Simulation summary

With MACE-MPA-0 (machine-learned potential), we obtain for Ru3IrO8 (C2/m) (remark: without LO-TO splitting) a highest Γ-point phonon frequency of 606 1/cm. With LDA, we obtain for Be12 Pt1 (I4/mmm, no. 139) a near-Fermi-level density of states (DOS, window half-width ≈ 0.4 eV) of 0.132 states/eV per atom. With LDA, we obtain for S5 Se2 Sn4 Te1 (Cm, no. 8) ((001)-plane biaxial strain: +2.25%) a near-Fermi-level density of states (DOS, window half-width ≈ 0.4 eV) of 0.146 states/eV per atom, an E_strain of 6.502 meV/atom and a mean in-plane normal stress in the tension-positive convention of 1.859 GPa. Calculations on InGaN2 (R3m) with PBE yield a density of 6.332 g/cc, an average nearest-neighbor distance ⟨d_NN⟩ of 2.018 Å, an a-axis lattice constant of 3.396 Å, a cell parameter along the c axis of 16.75 Å and a mean bond length between the N site and its 4 nearest neighbours of 2.086 Å. With PBE, we obtain for MnFePtNi (Pmmm) (+0.5% biaxial strain in the (001) plane) an a-axis lattice constant of 3.676 Å, a length of lattice vector b of 3.797 Å, a cell parameter along the c axis of 3.768 Å, a density of 11.51 g/cc, an average nearest-neighbor distance ⟨d_NN⟩ of 2.632 Å and a shortest Ni nearest-neighbour distance of 2.632 Å. With GFN1-xTB (tight binding), we obtain for PtS2 (P-3m1) a cell volume per atom of 16.1 Å^3/atom. In experiments on it, the volume is 18.26 Å³/atom (diffraction). Calculations on SrCaTi2O6 (I-42m) (-4.5% biaxial strain in the (001) plane, other dimensions held) with PBE (remark: doubtful) yield a m_e* of 0.91 m_0. Calculations on wurtzite MgTe (P63mc, no. 186) ((0001)-plane biaxial strain: +1.5%) with PBEsol yield a calculated smallest valence-to-conduction band gap at the same k-point of 2.091 eV. When unstrained MgTe (β, wurtzite, P63mc) is measured, the band gap is 3.49 eV (direct). Calculations on LaPdRuSn2 (I-4m2) with PBEsol yield a cell volume per atom of 21.9 Å^3/atom. Calculations on Bi4 Sn1 Te7 (P-3m1, no. 164) ((0001)-plane biaxial strain: +2.4%) with GFN1-xTB (tight binding) yield an E_strain of 5.488 meV/atom and a mean in-plane normal stress in the tension-positive convention of 1.254 GPa. With MACE-MPA-0 (machine-learned potential), we obtain for InGaSTe (Pm) a Voigt–Reuss–Hill shear modulus of 10.28 GPa, a Hill-averaged Young's modulus of 26.88 GPa, a Poisson's ratio (Hill) of 0.308, a longitudinal sound velocity v_l (polycrystalline) of 2.834 km s⁻¹, a v_t (polycrystal) of 1.492 km s⁻¹ and a Debye temperature Θ_D from the average sound velocity of 158.2 K. Calculations on Br1 Cl5 K2 Os1 (I4mm, no. 107) ((001)-plane biaxial strain: +3%) with SevenNet-l3i5 (machine-learned potential) yield a cell volume per atom of 29.4 Å^3/atom. With PBEsol, we obtain for Al3 O6 Ti1 (R3, no. 146) a density of states at the Fermi level of 0.531 states/eV per atom, a spin polarisation in the vicinity of the Fermi level of 100 % and a maximum spin magnetic moment on a single atom of 0.664 μB. With PBEsol, we obtain for MgSn2O3 (P21/m) a calculated E_g of 0.97 eV. Calculations on defect chalcopyrite CdAl2S4 (pressure: 2 GPa) with HSE06@PBE yield a calculated E_g of 4.13 eV. In experiments on CdAl2S4 (I-4), the optical gap is 3.94 eV (assuming a direct transition, at 85 K, from optical transmittance and reflectance, on a single crystal). Calculations on ScBiAl2O6 (R3) (+3% biaxial strain in the (0001) plane) with r2SCAN yield a hole effective mass m_h* harmonically averaged over directions of 1.611 m_0, an E_strain of 25.41 meV/atom and a mean in-plane normal stress in the tension-positive convention of 12.86 GPa. With MACE-MPA-0 (machine-learned potential), we obtain for Fe1 Li1 N1 O4 (Pnma, no. 62) (remark: not the ground state) a lowest Γ-point phonon frequency excluding acoustic modes (imaginary reported as negative) of 89.60 1/cm. With MACE-MPA-0 (machine-learned potential), we obtain for Ag1 Bi2 In1 (Immm, no. 71) (remark: doubtful: it relaxed to a cell whose proportions differ from the given one's by over 8%) a cell volume per atom of 28.7 Å^3/atom. Calculations on monoclinic ZrO2 (P21/c, no. 14) (pressure: 4 GPa) with PBEsol yield a maximum first-shell O–neighbour separation r_max of 2.212 Å and a relative volume change of -2.600 %. Calculations on alpha-Tl ((0001)-plane biaxial strain: -1%) with PBEsol yield a calculated E_g of 0.00 eV. As measured, unstrained Tl (P63/mmc) has a band gap of 0 eV (a metal, no gap). Calculations on C4 Si1 Sn3 (P-43m, no. 215) (ordered P-42m structure) with HSE06 yield an energy relative to the ordered P-43m structure of 0.000 meV/atom. With AM05, we obtain for Cu1 O2 Sc1 (P4/mmm, no. 123) a calculated E_g of 0.00 eV. Measurements on Cu1 O2 Sc1 (phase not stated) find a band gap of 3.5 eV. With LDA, we obtain for S (P3121, no. 152) (under biaxial strain of +2.4% in the (11-20) plane, other dimensions fixed) a calculated smallest valence-to-conduction band gap at the same k-point of 1.712 eV. With LAK, we obtain for CaCdO2 (P4/mmm) (+3.6% biaxial strain in the (001) plane) a calculated E_g of 0.91 eV. Measurements on unstrained Cd0.5Ca0.5O (alloy, Fm-3m) find an optical gap of 2.83 eV.